formula	space group	system	method	remark	result	measured
La2Ni3	Cmce	-	r2SCAN+rVV10	-	density 8.09 g cm⁻³; E_hull (compound itself excluded from the hull) -1 meV atom⁻¹; atomisation energy per atom 4.90 eV per atom; N(E_F) 0.83 per eV per atom	-
Ca₂YSbO₆	R-3, rhombohedral	-	r²SCAN	-	density 4.80 g cm⁻³; E_hull (compound itself excluded from the hull) 26 meV atom⁻¹; atomisation energy per atom 5.71 eV per atom	-
Nd₃Ni₂Sn₇	Cmmm, orthorhombic	-	r²SCAN	-	density 7.95 g cm⁻³; E_hull (compound itself excluded from the hull) 19 meV atom⁻¹; N(E_F) 0.29 per eV per atom	-
Na₂ZnS₂	Ibam, orthorhombic	-	r2SCAN+rVV10	-	density 2.84 g cm⁻³; E_hull (compound itself excluded from the hull) 13 meV atom⁻¹; atomisation energy per atom 3.19 eV per atom	-
Ca₃Ni₄Ga₄	I-43m, cubic	-	r²SCAN	-	E_surf for the lowest-energy termination of the most easily formed face 0.88 J/m^2; work function of the most stable termination of the lowest-energy surface 2.68 eV	-
KBa₂Pd	P-3m1, trigonal	-	r2SCAN+rVV10	-	G 4 GPa; modulus of elasticity 11 GPa	-
LaPd4In2	I4/mmm	-	r²SCAN	-	net magnetization 0.00 Bohr magnetons per atom	-
tetragonal ADA (NH₆AsO₄)	-	-	HSE06	-	net magnetization 0.00 Bohr magnetons per atom	-
Zr₂CoP	P2₁/m, monoclinic	-	r2SCAN+rVV10	-	bulk modulus K 153 GPa	-
Mn₅Co₃	P4/mmm, tetragonal	-	r²SCAN	-	G 89 GPa; modulus of elasticity 222 GPa	-
Hg2CdTe2Se	Cmc21	-	r2SCAN+rVV10	-	net magnetization 0.00 Bohr magnetons per atom	-
CdZnTe₂	I-42d, tetragonal	-	HSE06	-	cell volume per atom 32.0 Å³/atom	-
Sc₇V₉O₂₄	P1, triclinic	(11-3)-oriented surface	r2SCAN+U	with the H2O split	H₂O adsorption energy at a metal or metalloid cation site -1.89 eV; relative energy of adsorption ΔE_ad(H₂O) − ΔE_ad(NH₃) at a surface metal or metalloid ion -0.87 eV	-
Zr₃Mn₂Ni₄	P-1, triclinic	(001)-oriented surface	the study of adsorption in BEEF-vdW (on RPBE's structures)	-	BEEF-vdW ensemble spread of the O* binding energy 0.30 eV	-
Co₃Pt	Pm-3m, cubic	-	r²SCAN	-	highest magnetic moment on any atom 2.12 μB; μ_0M_s 1.52 T; Fermi-level spin polarization magnitude 67 %; min(E_non-FM) − E_FM 165 meV per magnetic atom	Co3Pt (hexagonal, P63/mmc): saturation magnetisation = 1.382 T
CaTiO₃	R-3, rhombohedral	-	r2SCAN+rVV10	-	G 67 GPa; modulus of elasticity 175 GPa	CaTiO3 (Pnma): shear modulus = 106 GPa (ultrasonic interferometry)
NiIr₃	I4/mmm, tetragonal	Pb in dilute solid solution	r²SCAN	-	dissolution energy of lead 1.89 eV; Pb dissolution enthalpy under solute-saturated conditions 1.89 eV; volume change per Pb solute atom 7.6 Å^3	-
Hf2N	P42/mnm	neutral N vacancy	r²SCAN	-	M_tot(with vacancy) − M_tot(pristine) 0.00 μB	-
LaBiOS₂	P4/nmm, tetragonal	-	HSE06+D3	-	calculated direct band gap 1.17 eV; calculated E_g (with SOC) 0.61 eV; density 6.51 g cm⁻³; E_hull (compound itself excluded from the hull) 9 meV atom⁻¹	optical gap = 1.0 eV (from a Tauc plot that assumes a direct transition, at an unstated temperature, by diffuse reflectance, on a powder), band gap = 1.0 eV (tetragonal layered, CeOBiS2 type, powder, diffuse reflectance)
Sr₃Er₂O₅Br₂	I4/mmm, tetragonal	-	r²SCAN	-	cell volume per atom 19.4 Å³/atom	-
Cu₁₈Sc₁₇RhO₃₆	P-3m1, trigonal	-	r2SCANh	-	calculated bandgap energy 2.99 eV	-
acanthite Ag₂S	-	-	LDA	-	net magnetization 0.00 Bohr magnetons per atom	-
GaAl15C8S8	C2	-	r2SCANh	-	calculated E_g (with SOC) 2.60 eV; density 2.83 g cm⁻³; E_hull (compound itself excluded from the hull) 13 meV atom⁻¹	-
As₅Se₈	F-43m, cubic	-	r²SCAN	-	calculated bandgap energy 0.00 eV	-
Sc₈C₅	R-3m, rhombohedral	-	r2SCAN+rVV10	the magnetic order is undecided	highest magnetic moment on any atom 0.10 μB; μ_0M_s 0.11 T; Fermi-level spin polarization magnitude 94 %	-
Zr₅N₂	C2/c, monoclinic	(100)-oriented surface	GGA-PBEsol	-	specific surface energy 2.03 J/m^2	-
Na₈Tl₇Ni₈GaF₄₈	P312, trigonal	-	HSE06	-	cell volume per atom 14.1 Å³/atom	-
AlSe	R3m, rhombohedral	-	r²SCAN	-	heat of formation -0.84 eV per atom	-
La3Au4	R-3	-	r²SCAN	-	heat of formation -0.90 eV per atom	-
CrVO4-type VPO₄	Cmcm, orthorhombic	-	r2SCAN+U+rVV10	-	stabilisation energy of spiral magnetic order with respect to the lowest-energy collinear order 0.2 meV per magnetic atom	-
Ca3Ti2O7	Cmc21	-	an optimally tuned hybrid	-	calculated bandgap energy 4.63 eV	band gap = 3.94 eV (single crystal, 300 K, optical absorption)
La₁₆Mo₇TeO₄₈	Cm, monoclinic	-	HSEsol	-	calculated E_g (with SOC) 4.45 eV; density 5.58 g cm⁻³; E_hull (compound itself excluded from the hull) 96 meV atom⁻¹	-